Computed values

Experimentally, unstrained CdF2 (Fm-3m) has a band gap of 7.8 eV (an indirect gap, at an unstated temperature). With HSE06@PBE, we obtain for fluorite CdF2 (Fm-3m) ((001) in-plane biaxial strain of -2.4%) a calculated electronic band gap of 5.18 eV.

When Cr3Se4 (C2/m) is measured, the ordered moment is 3 μB (for Cr, 4.2 K, Cr II site). Calculations on monoclinic Cr3Se4 (C2/m) with DFT (LDA) yield an electronic density of states near the Fermi level (within about 0.2 eV) of 0.329 states/eV per atom, a DOS spin polarization near E_F of 85.41 % and a largest on-site spin moment of 3.724 μ_B.

With DFT-PBEsol, we obtain for Cl4 Fe1 Li2 (Cmmm) an electronic density of states near the Fermi level (within about 0.2 eV) of 0.588 states/eV per atom, a DOS spin polarization near E_F of -100 % and a largest on-site spin moment of 3.431 μ_B.

With DFT-r2SCAN, we obtain for a nanosheet of Cd1 Mo1 O6 Te1 an ionization energy of 8.33 eV.

Calculations on Ga2 Li1 Pd1 (Fm-3m) ((001) in-plane biaxial strain of +0.8%) with AM05 yield an electronic density of states near the Fermi level (within about 0.2 eV) of 0.236 states/eV per atom, a mean magnitude of the group velocity on the Fermi surface of 10.48 10⁵ m/s, a total energy per atom referenced to zero strain of 0.336 meV/atom and an average in-plane stress (σ_xx + σ_yy)/2 (tensile > 0) of 0.395 GPa.

When Au (Fm-3m) is measured, the bulk modulus is 173 GPa (fcc, 293 K, adiabatic, from elastic moduli). With DFT-PBEsol, we obtain for fcc Au a compression modulus of 173 GPa.

Calculations on Hf5 N8 Si1 (F-43m) with DFT-PBE yield an average volume per atom of 12.6 A^3/atom.

Calculations on Mo1 O4 W1 (Cm) (external pressure of 2 GPa) with DFT (LDA) (remark: doubtful) yield a m_e* of 0.64 m0.

With PBE+D3(BJ), we obtain for Al4Se3S (P3m1) (+0.5% uniaxial strain along [11-20]) (remark: without LO-TO splitting) a highest-frequency Γ mode without LO–TO splitting of 470 1/cm.

Calculations on NaHZnSiO4 (P212121) (+2.25% biaxial strain in the (100) plane) with PBE+D3(BJ) (remark: doubtful) yield a reciprocal of the direction-averaged inverse hole effective mass of 2.679 m0.

With optB88-vdW, we obtain for VMoC (P3m1) (+1% biaxial strain in the (11-20) plane) an electronic density of states near the Fermi level (within about 0.2 eV) of 0.518 states/eV per atom and a mean magnitude of the group velocity on the Fermi surface of 4.371 10⁵ m/s.

With r2SCAN+D4, we obtain for Mg1 S1 (P63mc) ((0001) in-plane biaxial strain of +1.5%) a calculated electronic band gap of 3.95 eV.

Calculations on Co5 Rh1 (Pmm2) with DFT-PBE yield a compression modulus of 211 GPa.

In the lab, unstrained Si3N4 (P31c) shows an optical gap of 5.6 eV (powder, diffuse reflectance edge). With HSE06@PBE, we obtain for alpha-Si3N4 (P31c) (+1.2% [0001] uniaxial strain) a calculated direct band gap of 6.305 eV.

Calculations on Hf1 O8 Si2 Sn1 (I-4m2) ((001) in-plane biaxial strain of -1%) with MACE-MPA-0 (machine-learned potential) yield a total energy per atom referenced to zero strain of 2.409 meV/atom and an average in-plane stress (σ_xx + σ_yy)/2 (tensile > 0) of -3.594 GPa.

With DFT-PBE, we obtain for Cd1 In2 Mg1 O8 Sc2 (Pm) (remark: doubtful) a reciprocal of the direction-averaged inverse hole effective mass of 3.161 m0.